Computed values

BiI₂LiSe [P3c1] by HSE06 hybrid DFT → theoretical band gap E_g 1.69 eV
HfRu₂Y [P4/mmm] by r2SCAN meta-GGA → theoretical band gap E_g 0.00 eV
CuPd₅Sn₂ [Pbam] by DFT (PBEsol) → theoretical band gap E_g 0.00 eV
MgZnPtO4 [Imma] by HSE06 hybrid DFT → theoretical band gap E_g 2.73 eV
Nb2Mo3S8Cl2 [R3m] by HSE06+D3 → theoretical band gap E_g 0.71 eV
MgO₆TeTi [P312] by HSE06 hybrid DFT → theoretical band gap E_g 4.12 eV
SbTe₅ [C222₁] by r2SCAN+rVV10 → theoretical band gap E_g 0.47 eV
Sm2CoHfO6 [P21/c] by r2SCAN+U+rVV10 (remark: 4f levels left out) → theoretical band gap E_g 3.52 eV
marcasite-type RuSb₂ by HSE06 hybrid DFT → theoretical band gap E_g 0.49 eV [experiment: band gap 0.29 eV (marcasite, single crystal, electrical resistivity)]
Mg₁₅O₁₆Pt [P4₂/mmc] by r2SCAN0 → theoretical band gap E_g 4.38 eV
B₁₆Cu₁₆PdS₁₆Se₁₅ [P1] by r2SCANh → theoretical band gap E_g 2.22 eV
As₄In₄Te₅Zn₅ [Cmc2₁] by HSE06 hybrid DFT → theoretical band gap E_g 1.07 eV
BiAlO3 [R-3] by HSE06 hybrid DFT → theoretical band gap E_g 4.08 eV
AgAlMgS₃ [C222₁] by r2SCAN+rVV10 → theoretical band gap E_g 2.20 eV
Li2Ca2MgSn2Te6 [R3m] by G0W0 with spin-orbit coupling → theoretical band gap E_g 1.25 eV
Ca₃PbS₄ [I4̄3m] by HSE06 hybrid DFT → theoretical band gap E_g 3.27 eV
kesterite Cu2ZnSiS4 [I-4] by HSE06 hybrid DFT → theoretical band gap E_g 2.98 eV [experiment: Cu2ZnSiS4 (orthorhombic, wurtzite-derived, Pmn21): band gap 2.94 eV]
In₁₅O₂₄Pb [P1̄], start: HSE06 by GW (G0W0@HSE06) → theoretical band gap E_g 1.26 eV
chalcopyrite CuInSe2 [I-42d] by HSE06 hybrid DFT → theoretical band gap E_g 0.75 eV [experiment: band gap 1.04 eV (298 K)]
Er₂SrTe₄ [R3̄m] by HSE06 hybrid DFT (remark: 4f levels left out) → theoretical band gap E_g 1.67 eV
Ba2La2Zn13 [R-3m] by r2SCAN+rVV10 → theoretical band gap E_g 0.00 eV
CdF₂₃Mg₈Na₇O [Pm] by HSE06 hybrid DFT → theoretical band gap E_g 5.30 eV
NaCuAl2Te4 [I-4] by HSE06 hybrid DFT → theoretical band gap E_g 2.28 eV
Rb13K4CuC18O18N18 [C2] by HSE06 hybrid DFT → theoretical band gap E_g 4.88 eV
CuIr₄O₁₈Sr₅ [P1] by r2SCAN meta-GGA → theoretical band gap E_g 0.72 eV
Ca7Si2As2 [Fd-3m] by HSE06 hybrid DFT → theoretical band gap E_g 1.02 eV
1T-Te₂Zr [P3̄m1] by r2SCAN+rVV10 → theoretical band gap E_g 0.00 eV
CdP₂Si chalcopyrite by DD-r2SCANH with spin-orbit coupling → theoretical band gap E_g 2.09 eV [experiment: band gap 2.2 eV]
C₁₂NaNb₂₄O₈ [P3̄m1] by r2SCAN meta-GGA → theoretical band gap E_g 0.00 eV
Al₈Cu₁₆GeIn₈S₃₁ [P1] by r2SCANh → theoretical band gap E_g 0.77 eV
Ca₂Te₅Y₂ [P3̄m1] by DD-RSH-CAM with spin-orbit coupling → theoretical band gap E_g 1.80 eV
CoPS [P2₁3] by HSE06 hybrid DFT → theoretical band gap E_g 2.08 eV [experiment: CoPS (pyrite-type derivative, tetragonal): band gap 0.4 eV (298 K)]